Task: estimate the DFT-r2SCAN result for tetragonal Ba2HFI2 (space group P-4m2).
Answer: lattice parameter a 4.711 angstrom, c 7.890 angstrom, volumetric mass density 5.200 g cm⁻³, average nearest-neighbor distance 2.997 angstrom, minimum first-shell distance around F 2.705 angstrom and longest center-to-vertex distance in the F coordination polyhedron 2.705 angstrom

Q: What does DFT-HSE06 give for monoclinic Cs2Al2P2S (space group C2/m) (-2% biaxial strain in the (001) plane)?
A: The lowest zone-center optical phonon frequency (negative if imaginary) is 49.23 1/cm.

Q: What does DFT-r2SCAN give for Cs2SrSn2S4 (space group C2/m)?
A: The mh* (harmonic average over directions) is 0.672 m₀ and the frequency of the highest optical mode at Γ in the computed cell is 296.1 1/cm.

Task: estimate the DFT-PBEsol result for tetragonal Ta3W2 (space group I4/mmm) (on the lattice of Ta3Nb2).
Answer: electronic DOS in a window of about ±0.2 eV centered on the Fermi energy 0.910 states/eV per atom, intraband plasma frequency ωp (isotropic average) 6.883 eV, basal-plane Drude plasma energy ħω_p 7.294 eV, unscreened plasma frequency along c 5.978 eV, orientation-averaged ρλ product 6.583 10⁻¹⁶ Ω m² and ρλ figure of merit for basal-plane transport 5.788 10⁻¹⁶ Ω m²

Task: estimate the DFT-PBEsol result for GaAlSb2 (space group I-42d).
Answer: compression modulus 53 GPa

Task: estimate the vdW-DF3-opt1 result for monoclinic InGa2SbAs2 (space group Cm) (remark: doubtful: it includes the strain energy of another functional's geometry).
Answer: enthalpy of formation -0.20 eV per atom

Task: estimate the r2SCANh result for monoclinic magnesium wolframate (-1% biaxial strain in the (001) plane).
Answer: theoretical band gap 4.72 eV
As measured, unstrained MgWO4 (wolframite, monoclinic, P2/c) has a band gap of 4.06 eV.

Task: estimate the DFT-PBEsol result for tetragonal CaCu3B (space group P4mm) (on the lattice of CaPd3B).
Answer: lowest zone-center optical phonon frequency (negative if imaginary) 96.72 1/cm